Simulation summary

Crystal & Space group & Case & Functional & Volume [Å³/atom] & experimental value \\
\hline
VNbTe$_{4}$ & P$\bar{6}$m2 & pressure: 4 GPa & rev-vdW-DF2 & 24 & - \\
In$_{4}$NPAs$_{2}$ & P$\bar{4}$2m & pressure: 2 GPa & PET-MAD-S 1.6 (machine-learned potential) & 23 & - \\
Sr3Ru2SnO9 & Cmmm & - & PBE & 13 & - \\
LiH$_{2}$N & P4$_{2}$/ncm & - & PBE+D3 & 7 & LiH2N (I-4): volume 8.15 Å³/atom (diffraction) \\
InGa2As3 & Imm2 & -0.5% biaxial strain in the (010) plane & PBE & 26 & - \\
CsCl-type RbI & Pm-3m & - & MS2 & 44 & RbI (Fm-3m): volume 49.47 Å³/atom (diffraction) \\
SnZr$_{2}$CGe$_{2}$ & I$\bar{4}$m2 & (001) plane strained biaxially by -4.5% & PBE & 24 & - \\
Pd$_{6}$Ge$_{2}$Si & P$\bar{6}$ & - & PBEsol & 15 & - \\
ordered Ge$_{0.5}$Si$_{0.5}$O$_{2}$ & Cc & (100) plane strained biaxially by +2% & revTPSS & 16 & - \\
Ti3CN2 & Cmmm & - & GFN1-xTB (tight binding) & 9 & - \\
TiMo6 & Fmmm & -1.6% biaxial strain in the (010) plane & SevenNet-l3i5 (machine-learned potential) & 16 & - \\
ordered Rb$_{0.5}$Li$_{0.5}$TaO$_{3}$ & R32 & - & SevenNet-l3i5 (machine-learned potential) & 13 & - \\
O3-NaCoO2 & R-3m & - & WC & 9 & - \\
Li3AuBr4 & I4/mmm & - & PBE & 23 & - \\
Li$_{2}$Mg$_{2}$CO & R3m & - & PBEsol & 11 & - \\
AgPt$_{3}$Au$_{2}$ & C2 & (001) plane strained biaxially by +0.8% & PBEsol & 16 & - \\
WMoP2Br2 & P-6m2 & at 1 GPa & PBE+D3(BJ) & 18 & - \\
β-quartz silica & - & pressure: 6 GPa & optB88-vdW & 13 & SiO2 (P6222) at ambient pressure: volume 13.23 Å³/atom (diffraction) \\
Cs$_{4}$Au$_{6}$S$_{5}$ & P31m & (0001) plane strained biaxially by +1.5% & PBEsol & 33 & unstrained Cs4Au6S5 (P31m): volume 32.04 Å³/atom (diffraction) \\
CoFe & C2/m & - & PW91 & 12 & CoFe (Pm-3m): volume 11.66 Å³/atom (diffraction) \\
HfTa$_{3}$C$_{4}$ & Pm$\bar{3}$m & - & PET-OMat-S (machine-learned potential) & 12 & - \\
ordered GaP$_{0.75}$Sb$_{0.25}$ & R3m & - & PET-OMAD-S (machine-learned potential) & 22 & - \\
ordered Ge$_{0.5}$Si$_{2}$Sn$_{0.5}$C$_{2}$ & P3m1 & (11$\bar{2}$0) plane strained biaxially by +1.6% & SevenNet-0 (machine-learned potential) & 14 & - \\
Ag$_{4}$FCl$_{3}$ & P4/mmm & (110) plane strained biaxially by -0.5% & SevenNet-0 (machine-learned potential) & 21 & - \\